Computed values

YGa₂AlN₄ (R3m) by DFT (PBE) (remark: doubtful) => directionally averaged hole effective mass (harmonic mean) 0.550 mₑ
Cr₃Co₃Ir₂ (P6̄m2) by SevenNet-l3i5 (machine-learned potential) => elastic constant C11 274.0 GPa, elastic constant C12 296.2 GPa, elastic constant C13 226.2 GPa, elastic constant C33 545.8 GPa, elastic constant C44 60.37 GPa
PtAgPb (Imma) by DFT-LDA => unit-cell parameter a 5.532 Å, b-axis lattice constant 5.628 Å, lattice constant c 7.398 Å, crystallographic density Dx 14.71 g cm⁻³, avg. NN distance rNN 2.804 Å, minimum distance from Pb to its nearest neighbors 3.004 Å
Ba₂SrTi₃O₉ (Cmmm), under an applied pressure of 16 GPa by GLLB-SC => computed bandgap energy 4.00 eV
Al₂SiO₅ (Cmcm) by r2SCAN meta-GGA (remark: doubtful: it includes the strain energy of another functional's geometry) => formation energy from the elements -3.14 eV/atom [experiment: Al2SiO5 (sillimanite, Pnma): formation enthalpy -2587.8 kJ/mol (298 K)]
wurtzite zinc selenide (P6₃mc), -0.8% [0001] uniaxial strain by MACE-MPA-0 (machine-learned potential) => cell volume per atom 23.7 Å³ per atom [experiment: unstrained ZnSe (P63mc): volume 22.39 Å³/atom (diffraction)]
titanium dioxide (P4₂/nmc), in the ZrO₂ lattice by DFT (PBEsol) => avg. NN distance rNN 1.951 Å, average Ti-site bond length (4 nearest neighbors) 1.951 Å
GeSi₅N₈ (I4̄) by DFT (PBEsol) => formation energy from the elements -1.01 eV/atom
NbMoRu₃Co₃ (Pm) by DFT (PBE) => near-Fermi-level density of states (DOS, window half-width ≈ 0.2 eV) 0.909 states/eV per atom
Hf₂RuN₃ (I4/mmm) by PET-OMat-S (machine-learned potential) (remark: without LO-TO splitting) => highest-frequency Γ mode without LO–TO splitting 729 cm^-1
RbGa₃ (I4̄m2), (100) biaxial strain, ε = -1.2% by DFT (PBE) => lattice strain perpendicular to the (100) planes 0.992 %
NbZr2S6 (P-3m1), at 3 GPa by LDA+SOC => near-Fermi-level density of states (DOS, window half-width ≈ 0.2 eV) 0.333 states/eV per atom